Computed values

When ScRh3 (Pm-3m) is measured, the formation enthalpy is -207 kJ/mol (give or take 0.015, by direct synthesis calorimetry). At the vdW-DF2 level, L12 ScRh₃ (remark: doubtful: it includes the strain energy of another functional's geometry) shows a heat of formation of -0.59 eV atom⁻¹.
At the r2SCAN+D3(BJ) level, NbSn₂PtSe₈ (space group P2/m, no. 10) shows a heat of formation of -0.50 eV atom⁻¹.
According to r2SCAN+D3(BJ), an isolated sheet of HfTiSe₂Te₂ (space group Cm, no. 8) (1 layer) has a heat of formation of -1.06 eV atom⁻¹.
According to r2SCAN, TiNiGe₂ (space group P4/nmm, no. 129) has a heat of formation of -0.44 eV atom⁻¹.